We ran Boltzmann equation in r²SCAN+U on triclinic sodium nickel oxide Na2Ni3O5 (P-1) and found that its κ_C/(κ_P + κ_C) at T = 300 K (r2SCAN+U phonon BTE) is 5.33 % and its average phonon linewidth-to-frequency ratio at 300 K from the Boltzmann transport equation with r2SCAN+U is 1.29 %.
When orthorhombic strontium yttrium oxide Sr2Y2O5 (Cmce) is calculated with hybrid DFT (HSE06), the net spin moment is 0.00 Bohr magnetons per atom.
We ran Boltzmann equation in r²SCAN on rhombohedral yttrium indium oxide Y3InO6 (R-3) and found that its proportion of κ_L due to wave-like phonon tunnelling at 300 K (Boltzmann equation, r2SCAN) is 4.37 %, its ratio of maximum to minimum directional lattice thermal conductivity at 300 K from the Boltzmann transport equation with the r2SCAN functional is 1.07, its lowest principal lattice thermal conductivity at 300 K from the phonon Boltzmann equation with r2SCAN force constants is 11.78 W/m-K, its mean relative phonon linewidth at 300 K (BTE, r2SCAN) is 1.46 %, its lattice thermal conductivity (κ_xx + κ_yy + κ_zz)/3 at 300 K (r2SCAN, BTE) is 12.30 W/m-K and its direction-averaged κ_L (r2SCAN, 300 K, 20 nm grains) is 3.73 W/m-K.
We ran DFT (r2SCAN) on normal spinel ZnV2O4 (111) and found that its surface energy σ is 1.55 J/m².
When tetragonal strontium manganese arsenide Sr4MnAs4 (110) (P4_2/nmc) is calculated with DFT (r2SCAN), the surface energy σ is 0.45 J/m².
When CsCl-type MnZn is calculated with DFT (r2SCAN), the V/N is 14.1 Å3/atom. In the lab, MnZn (Pm-3m) shows a volume of 14.47 Å³/atom (diffraction).
We ran Meep, on r²SCAN on Sc3Bi2Te (C2/m) and found that its extinction ratio of the wire-grid polarizer at 193 nm is 19.1 dB and its WGP transmittance T at λ = 193 nm is 28 %.
When orthorhombic cesium silver niobium sulfide Cs2AgNbS4 (Fddd) is calculated with HSEsol, the heat of formation is -1.17 eV/atom.
When tetragonal CuAl3P2Se2 (001) (P-4m2) is calculated with DFT (r2SCAN), the IP is 6.09 eV.
We ran AMSET without the carriers' screening of phonons (r²SCAN's bands fitted to HSE06's, with spin-orbit coupling) on ilmenite-type sodium bismuthate(V) and found that its electron mobility at 900 K (AMSET) is 10 cm²/Vs, its AMSET-calculated power factor (PF) at 900 K, maximised over electron concentration is 2.5 μW/(cm K²), its AMSET thermopower at n = 10¹⁹ cm⁻³ and T = 900 K is -311 μV K⁻¹, its maximum n-type thermoelectric figure of merit at 900 K for an assumed κ_L is 0.19, its electron mobility μ_e at 900 K along the second-highest-mobility axis (AMSET) is 11 cm²/Vs and its 1/τ_POP (electrons, pure crystal, 900 K) is 395.3 per ps.
When triclinic lutetium molybdenum oxide LuMoO4 (P-1) is calculated with DFT (r2SCAN), the crystallographic density D_x is 7.37 g/cm^3, the E_hull (compound itself excluded from the hull) is 70 meV atom⁻¹ and the cohesive energy is 6.35 eV/atom.
We ran Boltzmann equation in the hybrid HSE06, with Sr's mass set to 137.3 on SrCu2O2 (I41/amd) (temperature: 300, mass of: Sr, mass: 137.3) and found that its κ_C/(κ_P + κ_C) at T = 300 K (phonon BTE, HSE06, mass substitution on one element) is 16.70 %, its relative contribution of four-phonon processes to the scattering of heat-carrying modes at 300 K, from the HSE06 Boltzmann transport equation with the atomic mass of one element modified is 19.9 %, its median mean free path for heat conduction at 300 K from the phonon Boltzmann equation with HSE06 and a modified mass for one element is 10.0 nm, its a-axis lattice thermal conductivity at 300 K (BTE, HSE06, atomic mass of one element modified) is 1.90 W/m-K, its lattice thermal conductivity along the b axis at 300 K from the Boltzmann transport equation in HSE06 with the atomic mass of one element changed is 1.90 W/m-K and its κ_ph parallel to c at 300 K from the Peierls–Boltzmann equation at the HSE06 level, with one element assigned a different mass is 1.94 W/m-K.
When ScNbNi2Sn2 (I-42d) (temperature: 300, grain: 20) is calculated with r²SCAN+rVV10, the r2SCAN BTE lattice thermal conductivity along c at 300 K is 12.54 W/m-K.
When B20 manganese monosilicide (P2_13) is calculated with DFT (r2SCAN), the shear modulus of elasticity is 107 GPa and the elastic modulus (E) is 269 GPa.
We ran r²SCAN+rVV10 on luzonite Ga0.75Al0.25As (P-43m) and found that its V/N is 22.6 Å3/atom.
When monoclinic W2SbAs3O12 (Pm) is calculated with DFT (r2SCAN), the shear modulus of elasticity is 42 GPa and the elastic modulus (E) is 103 GPa.
When orthorhombic magnesium cadmium sulfide MgCd2S3 (Cmc2_1) is calculated with PBEsol, with HSE06's band energies, the relative contribution of acoustic modes to the resistivity of holes, to the nearest 5% is 15 %, the hole momentum relaxation time is 16 fs, the μ_h (best axis, full matrix elements) is 19 cm²/Vs, the thermopower magnitude at a hole density of 10¹⁸ cm⁻³ from the same model is 550 μV K⁻¹, the hole density-of-states effective mass (HSE06 bands) is 1.79 m_0 and the hole mobility weighted by the density-of-states effective mass to the power 3/2 is 42 cm²/Vs.
We ran DFT (r2SCAN) on monoclinic Mg-Ni-Ga compound Mg2Ni2Ga (11-1) (C2/c) (spin polarisation off) and found that its WF is 3.93 eV.
When Ta4Al3 (P6/mmm) is calculated with DFT (r2SCAN), the width of the photon-energy interval showing hyperbolic behaviour is 0.00 eV, the CIELAB chroma is 4, the CIE 1976 lightness (L*) is 79, the a* value is -1, the colour coordinate b* is -4 and the minimum plasma energy over polarizations is 4.22 eV.
We ran hybrid DFT (HSE06) on monoclinic samarium bismuth sulfide SmBi3S6 (P2_1/m) (remark: 4f levels left out) and found that its calculated smallest direct gap is 1.96 eV.
We ran r²SCAN+rVV10, for the best-conducting or the mean polarisation on tetragonal lanthanum bismuth antimonide LaBiSb (P4/nmm) (remark: above a zero of ε1 at 3.10 eV that is too damped to count) and found that its lowest plasmon energy (best-conducting or mean polarization) is 14.06 eV.
When tetragonal Li2SnGeS4 (I-42m) is calculated with DFT (r2SCAN), the crystallographic density D_x is 3.38 g/cm^3, the E_hull (compound itself excluded from the hull) is 35 meV atom⁻¹ and the cohesive energy is 3.61 eV/atom.
When tetragonal cobalt ruthenium silicide CoRu6Si (112) (P4/mmm) is calculated with DFT (r2SCAN), the surface energy σ is 2.08 J/m².
We ran G0W0@r²SCAN (with r²SCAN's spin-orbit coupling added) on tetragonal calcium magnesium tin arsenide CaMgSn2As4 (I-4) and found that its calculated minimum direct band gap (G0W0+SOC) is 1.38 eV and its calculated E_g,dir − E_g (G0W0+SOC) is 0.00 eV.
When CaNi3(CO3)4 (R32) is calculated with r²SCAN+U, the crystallographic density D_x is 3.80 g/cm^3 and the E_hull (compound itself excluded from the hull) is 22 meV atom⁻¹.
When orthorhombic Mo-Al compound MoAl4 (Cmmm) is calculated with DFT (r2SCAN), the heat of formation is 0.12 eV/atom.
We ran r²SCAN+rVV10 on monoclinic NaCo2(SeO4)2(OH)·H2O (Cm) and found that its crystallographic density D_x is 4.05 g/cm^3, its E_hull (compound itself excluded from the hull) is 34 meV atom⁻¹ and its cohesive energy is 4.02 eV/atom.
We ran DFT (r2SCAN) on orthorhombic Ti-Pd compound Ti2Pd3 (Cmcm) and found that its crystallographic density D_x is 8.93 g/cm^3, its E_hull (compound itself excluded from the hull) is -1 meV atom⁻¹, its cohesive energy is 4.94 eV/atom and its DOS at the Fermi level is 0.67 per eV per atom.
When tetragonal Cu-Zn-Ga compound Cu4Zn3Ga (113) (P4/mmm) is calculated with DFT (r2SCAN), the WF is 4.54 eV.
When tetragonal Ba3Sc2O5I2 (I4/mmm) is calculated with HSE06+D3, the calculated smallest direct gap is 4.74 eV, the crystallographic density D_x is 5.76 g/cm^3 and the E_hull (compound itself excluded from the hull) is 7 meV atom⁻¹.
When tetragonal ordered Sn0.5Ge0.25Si0.25 (114) (I-42d) is calculated with DFT (r2SCAN) (remark: may be polar), the surface energy σ is 0.97 J/m².
When Sr2Zr7O16 (R-3) is calculated with DFT (r2SCAN), the crystallographic density D_x is 5.57 g/cm^3, the E_hull (compound itself excluded from the hull) is -5 meV atom⁻¹ and the cohesive energy is 7.24 eV/atom.